DFT results

We ran PET-MAD-S 1.6+D3(BJ) (machine-learned potential) on Zn4SSe3 (No. 121) (uniaxially strained by -1% along [001]) and found that its mean atomic volume is 21.5 A^3/atom. When BaBeSi (No. 62) is calculated with LDA, the mean atomic volume is 24.0 A^3/atom. We ran HSE06 on Yb6LuScO2 (Fm-3m) and found that its computed band gap is 0.00 eV. When Cu2GeSSe2 (Cmc21) is calculated with PBEsol, the mean atomic volume is 20.0 A^3/atom. When FrRbK2OI2 (No. 107) is calculated with PBEsol, the static dielectric constant ε_0 is 7.2. When AgCd2GaS4 (No. 121) is calculated with DD-r2SCANH, the computed band gap is 2.54 eV. In experiments on AgCd2GaS4 (orthorhombic, Pmn21), the optical gap is 2.15 eV (300 K). We ran LDA on Ga4As2BiP (No. 82) and found that its formation energy referenced to the I-42d phases of Ga2AsBi and Ga2AsP is 30.34 meV per atom and its ω_max(Γ) of the simulation cell is 336.1 cm-1. When IrCoCu2Al4 (No. 35) is calculated with mBEEF, the density of states within about 0.2 eV of the Fermi energy is 0.086 states/eV per atom. When alpha-molybdenum diboride (No. 191) is calculated with PBEsol, the density of states within about 0.2 eV of the Fermi energy is 0.488 states/eV per atom and the mean Fermi speed is 6.439 10⁵ m/s. We ran PBEsol on Sc4Bi2AsTe (No. 65) and found that its mean atomic volume is 24.2 A^3/atom. We ran PET-MAD-S 1.6 (machine-learned potential) on InAl3As2Sb2 (Cm) and found that its shear modulus (VRH average) is 28.81 GPa, its Young's modulus (Voigt–Reuss–Hill average) is 73.82 GPa, its Hill-averaged Poisson ratio is 0.281, its Vickers hardness (empirical model) is 4.350 GPa, its longitudinal sound velocity v_l (polycrystalline) is 4.607 km/s and its transverse wave speed c_T in a polycrystalline solid is 2.541 km/s. When Hf2N2S (No. 164) (uniaxial strain ∥ [0001]: +2.25%, transverse dimensions constant) is calculated with AM05, the computed direct gap E_g,dir is 1.970 eV. When ScGa2 (No. 191) is calculated with HSE06, the lowest optical-branch frequency at the BZ center (negative for an imaginary mode) is 47.32 cm-1. When fluorite CdF2 (Fm-3m) (-1.5% uniaxial strain along [111]) is calculated with DD-r2SCANH, the computed direct gap E_g,dir is 7.964 eV. Experimentally, unstrained CdF2 (Fm-3m) has a smallest direct gap of 8.4 eV. When YAuAgIn (No. 216) is calculated with WC, the density of states within about 0.2 eV of the Fermi energy is 0.363 states/eV per atom and the mean Fermi speed is 7.497 10⁵ m/s. We ran PBEsol on Sn2Se (No. 194) and found that its density of states within about 0.2 eV of the Fermi energy is 0.414 states/eV per atom.